## Y3Cu11 (space group Immm, no. 71)
DFT (r2SCAN) results
mass density: 7.41 g/cm^3
energy relative to competing phases: 28 meV per atom
cohesive energy: 4.12 eV/atom
DOS at the Fermi level: 0.49 per eV per atom

## orthorhombic indium tungstate
hybrid DFT (HSE06) results
average volume per atom: 19.1 Å^3/atom
expt.: volume = 18.38 Å³/atom (diffraction)

## YZr2Ru3 (space group P4/mmm, no. 123)
DFT (r2SCAN) results
elongation ratio of the Wulff shape: 1
particle flatness (Wulff model): 1.07
area fraction of the dominant facet family in the Wulff shape: 21 %
area-averaged γ of the equilibrium crystal shape (ECS): 2.186 J/m2
energy of formation of a 5 nm nanocrystal: -0.312 eV/atom
sphericity Ψ of the equilibrium particle shape: 0.97

## γ-Ni31Si12, Ne_i
DFT (r2SCAN) results
remark: with one Ni atom pushed out of its site
effective volume of one added neon atom: 16.8 Å3

## HoSc(BO3)2 (space group R-3, no. 148)
a search for surface states (r2SCAN) results
remark: may differ on a face or cut of like energy; 4f levels left out
calculated in-gap extent of unoccupied surface states below the bulk CBM: 0.00 eV
calculated intrusion of filled surface bands into the bulk gap: 0.52 eV
calculated portion of the bandgap spanned by surface states: 0.52 eV

## BiNiO3 (space group P-1)
r2SCAN+U+rVV10 results
mass density: 9.00 g/cm^3
energy relative to competing phases: 21 meV per atom

## Mg3MoN4 (space group Pmn2_1, no. 31)
hybrid DFT (HSE06) results
calculated E_g (direct): 4.34 eV

## In4Se3S (space group P6_3/mmc, no. 194), (0001) face
r2SCAN+rVV10 results
semi-local DFT ionization potential (IP): 5.65 eV
semi-local DFT electron affinity (EA): 4.69 eV

## Cs7KPd4I24 (space group I-42m, no. 121)
HSEsol results
mass density: 5.14 g/cm^3
energy relative to competing phases: 8 meV per atom

## antiperovskite La3AlC
r2SCAN+rVV10 results
mass density: 5.39 g/cm^3
energy relative to competing phases: 40 meV per atom
cohesive energy: 5.11 eV/atom
DOS at the Fermi level: 0.62 per eV per atom

## Ag2ZnSiTe4 (space group I-4, no. 82), (100) face
r2SCAN+rVV10 results
remark: perhaps lowered by a distortion
γ_surf: 0.47 J/m2

## Sr2Bi2O2Te3 (space group C2/m, no. 12)
DFT (r2SCAN) results
ΔH_f: -1.53 eV/atom

## kappa-Hf9W4Ni
DFT (r2SCAN) results
average volume per atom: 19.7 Å^3/atom

## CuZn2AlSe4 (space group I-42m, no. 121)
r2SCAN+rVV10 results
compression modulus: 71 GPa

## BiAuTe (space group C2/m, no. 12), (101) face
r2SCAN+rVV10 results
workfunction: 4.70 eV

## Sc3InS6 (space group R3, no. 146)
G0W0@r2SCAN results
calculated G0W0 band gap: 2.74 eV

## TlSbSeS (space group P-1, no. 2), (010) face, slab: large
the study of adsorption in HSE06+D4 (starting from r2SCAN+rVV10's structures) results
remark: at this coverage
ΔE_ads of H (HSE06-D4): 0.96 eV

## Ru2Si3 (space group Pbcn), start: r²SCAN
G0W0@r2SCAN results
minimum direct G0W0 band gap (r2SCAN starting point): 1.04 eV
direct QP gap minus fundamental QP gap (G_0W_0 from r2SCAN): 0.00 eV
expt.: band gap = 0.84 eV (single crystal, photothermal deflection spectroscopy)

## Mg4Ga8BO16 (space group P1, no. 1), spin-restricted
DFT (r2SCAN) results
ΔH_f: -2.16 eV/atom

## GdY3Te4I4 (space group Cmm2)
DFT (r2SCAN) results
remark: the magnetic order is undecided
maximum atomic magnetic moment μ_max: 7.02 μ_B
magnetic polarization J: 0.17 T
energy advantage of parallel spin alignment over the best alternative arrangement: 0.0 meV per magnetic atom

## FeZr3I3 (space group P2_1/m, no. 11)
r2SCAN+rVV10 results
remark: the magnetic order is undecided
maximum atomic magnetic moment μ_max: 0.42 μ_B
magnetic polarization J: 0.00 T
spin polarization ratio at the Fermi energy (absolute value): 0.00 %
energy advantage of parallel spin alignment over the best alternative arrangement: -4 meV per magnetic atom

## Zr2TiN3 (space group Immm, no. 71)
DFT (r2SCAN) results
compression modulus: 265 GPa

## TiSnO4 (space group P2_12_12, no. 18)
hybrid DFT (HSE06) results
ΔH_f: -2.39 eV/atom

## Ti4MoC5 (space group P6_3/mmc, no. 194), (10-12) face
DFT (r2SCAN) results
workfunction: 4.02 eV

## Ce5Zr3O16 (space group C222)
hybrid DFT (HSE06) results
calculated E_g (direct): 3.60 eV
calculated E_g (with SOC): 3.42 eV

## Ta4Cu3 (space group P6/mmm, no. 191), (10-12) face
DFT (r2SCAN) results
γ_surf: 2.46 J/m2

## KNa3Al4Se6 (space group C2/m, no. 12)
r2SCAN+rVV10 results
shear modulus of elasticity: 22 GPa
elastic modulus: 53 GPa

## HfCo2Al5 (space group I4/mmm, no. 139), (114) face
DFT (r2SCAN) results
γ_surf: 1.92 J/m2

## Fe5Ir4 (space group I4/mmm), (301) surface
DFT (r2SCAN) results
workfunction: 5.06 eV

## Ba3PtGa2 (space group Pnma)
DFT (r2SCAN) results
mass density: 5.96 g/cm^3
energy relative to competing phases: 86 meV per atom
cohesive energy: 3.48 eV/atom
DOS at the Fermi level: 0.89 per eV per atom

## Tl2MnCl4 (space group I4/mmm, no. 139), (110) face
r2SCAN+rVV10 results
remark: may be polar
γ_surf: 0.60 J/m2

## Ba2Cu2ThTe5 (space group C2/m)
DFT (r2SCAN) results
mass density: 6.53 g/cm^3
energy relative to competing phases: -18 meV per atom
cohesive energy: 4.25 eV/atom